compound	space group	lab value	method	volume [Å³/atom]
AgTaO3	R-3c	AgTaO3 (R3c): volume 12.10 Å³/atom (diffraction)	r2SCAN+U	12.1
orthorhombic Ca₂ZrO₄	Pbam, #55	-	r2SCAN meta-GGA	13.2